Computed values

When MnWO4 in P2/c is calculated with PBE+U (remark: the highest polar mode's), the TO phonon at Γ is 821 cm⁻¹.
When Bi2MnTe4 in R-3m is calculated with r2SCAN+D3 (remark: D3 may have made this false; in its own antiferromagnetic order), the magnetic moment is 0.00 μB per atom.
We ran revPBE+D3 on B4 ZnO and found that its isotropic shear modulus is 36.8 GPa, its isotropic Young's modulus is 101 GPa, its isotropic Poisson's ratio is 0.373, its elastic constant C11 is 185 GPa, its elastic constant C12 is 114 GPa and its elastic constant C13 is 99.7 GPa. Measurements on it find a shear modulus of 47 GPa, a Young's modulus of 127 GPa, a Poisson's ratio of 0.353 (wurtzite, single crystal, 298 K, Hill average from single-crystal constants, ultrasonic pulse), a C11 of 206 GPa (wurtzite, 298 K), a C12 of 121.1 GPa (single crystal, 300 K) and a C13 of 105 GPa (wurtzite).
We ran B3LYP on Mn7SiO12 in I41/acd and found that its formation energy is -2.24 eV per atom. When Mn7SiO12 (I41/acd) is measured, the formation enthalpy is -4260 kJ/mol (braunite, 298.15 K).
When Fe2GeO4 in Fd-3m is calculated with revTPSS, the lattice constant a is 8.402 Å. In the lab, it shows a = 8.414 Å (295 K, synchrotron X-ray powder diffraction).
We ran G0W0@r2SCAN, plus r2SCAN's shift by spin-orbit coupling on chalcopyrite ZnSnAs2 (based on the r²SCAN-rVV10 crystal structure) and found that its theoretical least direct gap is 0.58 eV. Measurements on it find a band gap of 0.7 eV.
When B6P in R-3m is calculated with revTPSS, the volume is 8.7 Å³ per atom.
We ran optB88-vdW on BaMgF4 in Cmc21 and found that its lattice constant a is 4.141 Å, its lattice constant b is 14.538 Å and its lattice constant c is 5.841 Å. In the lab, BaMgF4 (Cmc21) shows a = 4.121, b = 14.488, c = 5.815 Å (150 K, diffraction, on the paper's own axes).
We ran HSEsol on CaIrO3 in Cmcm and found that its spin moment of Ir is 0.46 μB.
We ran r2SCAN meta-GGA on melilite-type Ca2MgSi2O7 and found that its bulk modulus is 98 GPa. Experimentally, it has a bulk modulus of 93.5 GPa (powder, synchrotron X-ray diffraction).
We ran HISS on Ba4B11O20F in Cmc21 (based on the r2SCAN crystal structure) and found that its theoretical least direct gap is 7.55 eV.
When low-BaSi2O5 is calculated with r2SCAN+rVV10, the lattice constant a is 13.497 Å, the lattice constant b is 7.666 Å and the lattice constant c is 4.588 Å. Experiment gives it a = 13.538, b = 7.696, c = 4.636 Å (powder XRD, on the paper's own axes).
We ran r2SCANh on Li2Mo2O5(SeO3)2 in Pmn21 (based on the r2SCAN crystal structure) and found that its theoretical band gap is 3.46 eV.
When Bi2I4O13 in P212121 is calculated with DFT (PBE), the formation energy is -0.59 eV per atom.
When YGa2 in P6/mmm is calculated with r2SCAN+rVV10, the volume is 20.6 Å³ per atom. In the lab, YGa2 (P6/mmm) shows a volume of 21.10 Å³/atom (diffraction).
When O'3-NaNiO2 in C2/m is calculated with r2SCAN+rVV10, the magnetic moment is 0.25 μB per atom.